HSE gives Zr6Si2P (P-62m) a computed electronic band gap of 0.0 eV. GGA-PBEsol gives Cr5Pt (Cmmm) (remark: doubtful) a mean atomic volume of 12 Å³ per atom. LDA predicts that KBiSe2 (R3m) (remark: without LO-TO splitting) has a top zone-centre optical mode of 163 1/cm. PET-OMAD-S (machine-learned potential) gives HgY (Pm-3m) (remark: without LO-TO splitting) a top zone-centre optical mode of 100 1/cm. r2SCAN+SOC gives ScHf5 (P-62m) a mean atomic volume of 22 Å³ per atom. GGA-PBEsol predicts that La4NiPt3Si4 (C2) (P = 0.5 GPa) has a mean atomic volume of 21 Å³ per atom. r2SCAN+rVV10 gives PdSnSeS2 (C2/m) a mean atomic volume of 24 Å³ per atom. r²SCAN predicts that Cu2HgSnTe3Se (Cm) has an average distance d_avg from Te to the 4 nearest atoms of 2.699 Å and an average distance d_avg from Se to the 4 nearest atoms of 2.553 Å. r²SCAN gives ordered Ca0.5Sr1.5Zn (P4mm) a density of 3.387 g/cm³, an average nearest-neighbor distance of 3.295 Å, a lattice parameter along the a axis of 3.892 Å, a length of lattice vector c of 14.04 Å and an average nearest-neighbor distance at the 9-coordinate Ca site of 3.551 Å. r²SCAN predicts that Ni5AuSn6 (R-3) (P = 12 GPa) has a near-Fermi-level density of states (DOS, window half-width ≈ 0.4 eV) of 0.408 states/eV per atom. LDA gives Sc3GeC (Pm-3m) a near-Fermi-level density of states (DOS, window half-width ≈ 0.4 eV) of 0.458 states/eV per atom. Stillinger-Weber (force field) gives CdHgTe2 (Pmn21) a maximum phonon frequency at Γ (simulation cell) of 218.1 1/cm and a CdTe–HgTe mixing energy (P42/mnm endmembers as reference) of -0.620 meV/atom. r²SCAN gives SrCu2SiSSe3 (P1) (remark: without LO-TO splitting) a top zone-centre optical mode of 477 1/cm. r²SCAN predicts that WC-type MoP (+1% biaxial strain parallel to (0001)) has a computed electronic band gap of 0.0 eV. Experiment gives unstrained MoP (P-6m2) a band gap of 0 eV (a metal, no gap). GGA-PBEsol gives SrBiAsO6 (P312) a total (electronic + ionic) dielectric constant of 12. GFN1-xTB (tight binding) predicts that GeBi2Te4 (R-3m) (remark: without LO-TO splitting) has a top zone-centre optical mode of 181 1/cm. Experimentally, it has a highest zone-centre phonon of 152 cm⁻¹ (single crystal, 300 K, Raman scattering).